First-principles data

| Compound | Space group | Case | Method | Calculated band-gap energy [eV] | lab value |
|---|---|---|---|---|---|
| BaPb2 | P-3m1 | - | HSE06 | 0.00 | - |
| Y2ZnGa | Immm | - | HSE06 | 0.00 | - |
| Co2FeSi | Fm-3m | ε_biax = +2.25% in the (001) plane | PBEsol | 0.00 | - |
| Zr2GeSnO8 | I-4 | - | r²SCAN | 4.29 | - |
| BaAu2Ga2 | I4/mmm | +2.25% uniaxial strain along [001] | HSE12 | 0.00 | - |
| WCu2Ag | P4/mmm | keeping the WPd2Ag lattice | HSE06 | 0.00 | - |
| InAlP2 | P3m1 | +3% biaxial strain in the (0001) plane | HSE06 | 2.05 | In0.5Al0.5P (zincblende random alloy, F-43m): smallest direct gap = 2.6 eV (film, low-temperature optical absorption) |
| InGaB2N4 | I-42m | pressurized to 4.5 GPa | r²SCAN | 2.45 | - |